DFT results

## triclinic C₁₈H₁₆N₂O₄ in No. 2, -3% (100) biaxial strain
HSE06+D3 results
remark: doubtful
conduction-band effective mass: 1.98 m_e

## C40 vanadium disilicide in No. 180, +1% strain applied along the [0001] axis
r²SCAN results
average DOS within approximately ±0.2 eV of the Fermi level: 0.564 states/eV per atom
strain energy per atom: 1.791 meV atom⁻¹
applied uniaxial stress (σ > 0 for tension): 4.366 GPa

## BaYb2NiO5 in Immm, +1.5% uniaxial strain along [001]
HLE17 results
remark: 4f moments left out
largest atomic spin magnetic moment: 1.575 μB

## AgAlOSe in P4/nmm
rev-vdW-DF2 results
volume: 15.5 Å³ per atom

## rhombohedral LuAlO₃ (LuAP) in No. 160, using the BiAlO₃ cell parameters
r²SCAN results
conduction-band effective mass: 0.40 m_e

## orthorhombic VNi₅ in No. 65
MEAM (force field) results
remark: doubtful: it relaxed to a cell whose proportions differ from the given one's by over 8%
volume: 11.6 Å³ per atom

## orthorhombic Li₃TaO₄ (lithium orthotantalate) in No. 31
GGA-PBEsol results
theoretical lowest direct bandgap: 5.471 eV
measured: Li3TaO4 (alloy, Fm-3m): smallest direct gap = 4.95 eV (diffuse reflectance)

## tetragonal BaMn₂Si₂ in No. 139
optB86b-vdW results
magnetic moment per atom: 0.00 Bohr magnetons per atom

## tetragonal NpCuNO in No. 129
r²SCAN results
remark: doubtful: it includes the strain energy of another functional's geometry
ΔH_f: -1.45 eV atom⁻¹

## PbFCl-type CaFCl, -1.2% (001) biaxial strain
PET-OMAD-S (machine-learned potential) results
strain energy per atom: 1.220 meV atom⁻¹
average in-plane stress (tensile positive): -0.995 GPa

## Mo2S2SeTe, sheet
GW (G₀W₀@r²SCAN) results
theoretical band gap: 2.22 eV

## tetragonal Zr₂VSb in No. 123
GGA-PBEsol results
average DOS within approximately ±0.2 eV of the Fermi level: 0.760 states/eV per atom
Fermi-surface average of v_F: 3.113 10⁵ m/s

## orthorhombic TiRuCoAl in No. 47
PET-OMat-S (machine-learned potential) results
volume: 13.2 Å³ per atom

## tetragonal Rb₂ZrClBr₅ in No. 107
optB88-vdW results
volume: 32.8 Å³ per atom

## orthorhombic Al₄ZrGeS₁₀ in No. 38, -1% (100) biaxial strain
HSE results
theoretical band gap: 1.38 eV

## monoclinic Mo₅Cr in No. 12
MACE-MPA-0 (machine-learned potential) results
volume: 15.1 Å³ per atom